pyrochlore Yb2Ge2O7: theory against experiment

Volume: calculated: r²SCAN 10.79 Å³/atom | measured: 10.78 Å³/atom (diffraction)